compound & symmetry & functional & bulk modulus [GPa] & experimental value \\
\hline
NaCl-type YbAs & - & SCAN & 66 & bulk modulus = 85 GPa (295 K, synchrotron powder X-ray diffraction under pressure) \\
half-Heusler ZrNiSn & F-43m & r2SCAN0 & 141 & - \\
perovskite CaSnO$_{3}$ & - & r2SCAN & 168 & bulk modulus = 167.2 GPa (powder, ultrasonic interferometry) \\
ceria (CeO2) & Fm-3m & rev-vdW-DF2 & 181 & bulk modulus = 202 GPa (cubic fluorite, high-pressure powder XRD) \\
cubic KZnF$_{3}$ & - & r2SCAN, Reuss's bound at 300 K & 79 & bulk modulus = 77.6 GPa (from measured elastic constants) \\
zinc-blende AlP & - & LDA & 90 & bulk modulus = 95 GPa \\
α-NiS & P6$_{3}$/mmc, No. 194 & vdW-DF-cx & 152 & bulk modulus = 156 GPa (NiAs type, diamond-anvil powder XRD) \\
ZrGeO$_{4}$ & I4$_{1}$/a, No. 88 & revPBE+D3 & 208 & bulk modulus = 238 GPa (high-pressure angle-dispersive powder X-ray diffraction) \\